Simulation summary

Within LDA, CuCoP [P4/nmm] is found to have an E_form of -0.42 eV per atom.
tetragonal Cu2Co3W [P4/mmm] was studied in PBEsol, where its D(E) averaged from about 0.4 eV below to about 0.4 eV above EF equals 1.215 states/eV per atom, its spin polarisation near the Fermi level equals -32.86 %, its highest Γ-point phonon frequency of the simulation cell equals 277.1 cm^-1 and its largest single-site spin moment (m_max) equals 1.663 Bohr magnetons.
ScPb [Cmcm] was studied in r2SCAN, where its V/N equals 25.2 Å3/atom.
tetragonal AlAgMg2Te4 [I-42m] was studied in r2SCAN, where its directionally averaged hole effective mass (harmonic mean) equals 0.496 m0, its Voigt–Reuss–Hill shear modulus equals 15.25 GPa, its VRH Young's modulus equals 40.81 GPa, its single-crystal elastic constant C11 equals 54.91 GPa and its single-crystal elastic constant C12 equals 35.24 GPa.
triclinic TaCsOBrF3 [P1] was studied in HSE06+D3(BJ), where its V/N equals 22.2 Å3/atom.
tetragonal GaAu2Ti3 [P4/mmm] was studied in r2SCAN, where its electron-phonon resistivity at 300 K equals 28.2 μΩ·cm.
hexagonal GaTlSSe [P6_3mc] (under biaxial strain of +2.4% in the (0001) plane) was studied in r2SCAN+D3(BJ), where its min. optical phonon freq. at Γ (imag. as negative) equals 17.68 cm^-1.
Within r2SCAN, chalcopyrite InCuSe2 [I-42d] (under biaxial strain of +1.6% in the (110) plane) is found to have a V/N of 25.0 Å3/atom. In experiments on unstrained InCuSe2 (I-42d), the volume is 24.24 Å³/atom (diffraction).
1T-TaS2 was studied in LDA, where its computed band gap equals 0.00 eV.
SnPb3S8 [R-3] was studied in OFR2 (remark: doubtful: the cell and its end members may not have kept one structure), where its energy relative to the composition-weighted average of PbS2 and SnS2 in their Pa-3 forms equals -0.856 meV per atom.
YLuPAsO8 [I-4m2] was studied in r2SCAN, where its V/N equals 12.3 Å3/atom.
rhombohedral Be6CdS7 [R3m] was studied in PBEsol, where its CBM effective mass equals 0.40 m0.